| compound | space group | case | lab value | functional | remark | result |
|---|---|---|---|---|---|---|
| AgTe3 | I4/mmm | start: r²SCAN | - | G0W0@r2SCAN | - | G0W0 electron lifetime at 2 eV 6.6 fs; electron IMFP at 2 eV (G0W0) 6.6 nm; hot-hole lifetime at 2 eV (G0W0) 5.0 fs; hole λ_inel (2 eV, G₀W₀) 4.8 nm; electron IMFP at 5 eV (G0W0) 3.8 nm |
| galena (lead sulphide) | Fm-3m | - | volume = 25.98 Å³/atom (200 K, diffraction) | r²SCAN | - | volume per atom 27 A^3/atom |
| Zr4Mo | I4/m | - | - | GGA-PBEsol | - | D_calc 7.44 g/cm3; formation energy with respect to competing phases 11 meV per atom; electronic DOS g(EF) 1.27 per eV per atom |
| Ti2AlC | R-3m | spin-orbit: if heavy | - | r²SCAN | - | ρ(300 K) for 8 nm × 8 nm wire (r2SCAN, SOC-corrected where applicable) 19.4 μΩ·cm |
| CoPaC₂ | P4/nmm | - | - | r²SCAN | - | D_calc 11.42 g/cm3; formation energy with respect to competing phases -4 meV per atom; crystal binding energy relative to isolated atoms 6.88 eV per atom; electronic DOS g(EF) 0.53 per eV per atom |
| Cs₂HfO₂F₄ | C2 | - | - | BSE on r2SCAN | - | oxygen K-edge XANES linear dichroic signal 17.24 Mb; energy of the first O K-edge peak below the conduction band minimum (BSE) 6.0 eV |
| PdBa₃O₄ | Pnma | - | - | r2SCAN+rVV10 | - | incompressibility 86 GPa |
| MgSc₂B₄N | R-3m | spin-orbit: if heavy | - | phonons alone in r2SCAN, at 300 K | - | phonon contribution to the electrical resistivity at room temperature 16.48 μΩ·cm; electron MFP at room temperature (r²SCAN, incl. SOC correction if any) 14.6 nm |
| AlAgMg | Cmcm | - | - | r²SCAN | - | ρ(300 K) for 8 nm × 8 nm wire from r2SCAN 31.0 μΩ·cm |
| In5GaPb4 | P4/m | (001) surface | - | r²SCAN | - | E_surf 0.3 J/m² |
| NaBO2 | R-3c | temperature: 300 | - | Boltzmann equation in r2SCAN | - | average lattice thermal conductivity at room temperature (r2SCAN) 1.25 W/m-K; r2SCAN BTE phonon thermal conductivity κph in the direction of poorest heat conduction at room temperature 1.15 W/m-K; highest-to-lowest directional ratio of lattice thermal conductivity κl at room temperature obtained by solving the BTE with r2SCAN force constants 1.13; average frequency-normalised phonon linewidth at room temperature (Boltzmann transport, r2SCAN) 5.90 %; proportion of κL due to wave-like phonon tunnelling at room temperature (Boltzmann equation, r2SCAN) 36.00 % |
| triclinic iron(III) vanadate | - | - | - | r2SCAN+U | without scattering by spins | lattice thermal conductivity along the a axis at room temperature from the Boltzmann transport equation with r2SCAN+U 3.58 W/m-K; lattice thermal conductivity along the b axis at room temperature (BTE, r2SCAN+U) 3.50 W/m-K; phonon thermal conductivity in the c direction at room temperature from the BTE with r2SCAN+U force constants 3.26 W/m-K; phonon thermal conductivity κph in the direction where it is highest, from the Boltzmann equation with r2SCAN+U at room temperature 3.74 W/m-K; average κL at room temperature without isotope scattering (r2SCAN+U, phonon BTE) 3.47 W/m-K |